DFT results

Q: What does PET-OMat-S (machine-learned potential) give for LiSnTeSe (space group R3m, no. 160)?
A: The average volume per atom is 25.4 A^3/atom.

Q: What does GGA-PBE give for SnGeSi (space group P3m1, no. 156) (-1.2% [0001] uniaxial strain)?
A: The average volume per atom is 26.4 A^3/atom.

Task: estimate the r²SCAN result for Pb2SiC (space group Cm, no. 8).
Answer: average volume per atom 21.8 A^3/atom

Q: What does GGA-PBEsol give for Ca2SrP2O8 (space group R-3m, no. 166)?
A: The average volume per atom is 11.7 A^3/atom.

Q: What does PET-MAD-S 1.6 (machine-learned potential) give for ordered Sn0.125Si0.375Ge0.5 (space group Cm, no. 8) (biaxially strained by +0.8% in the (001) plane)?
A: The average volume per atom is 23.4 A^3/atom.

Q: What does MACE-MPA-0 (machine-learned potential) give for ordered PdSi0.25Ge0.75 (space group I4mm, no. 107)?
A: The average volume per atom is 15.5 A^3/atom.

Task: estimate the rigid-ion Morse (force field) result for alpha-quartz SiO2 (space group P3221, no. 154).
Answer: average volume per atom 12.7 A^3/atom
In experiments on it, the volume is 12.56 Å³/atom (298 K, diffraction).

Q: What does SevenNet-l3i5 (machine-learned potential) give for Cd3SiO (space group Pm-3m, no. 221)?
A: The average volume per atom is 19.0 A^3/atom.

Task: estimate the SevenNet-l3i5 (machine-learned potential) result for GdCo3B2 (space group P6/mmm, no. 191) (+1.5% [0001] uniaxial strain).
Answer: average volume per atom 11.1 A^3/atom
In experiments on unstrained GdCo3B2 (P6/mmm), the volume is 11.29 Å³/atom (diffraction).

Task: estimate the GGA-PBE result for Na2MnZnP2 (space group P-4m2, no. 115).
Answer: average volume per atom 18.7 A^3/atom

Q: What does GGA-PBE give for ferberite (FeWO4) (space group P2/c) (spins alternating (001) planes)?
A: The average volume per atom is 11.2 A^3/atom.
Measurements on FeWO4 (P2/c) find a volume of 11.26 Å³/atom (diffraction).

Task: estimate the PET-OMAD-S (machine-learned potential) result for Co2HfSi2 (space group I4/mmm, no. 139).
Answer: average volume per atom 13.0 A^3/atom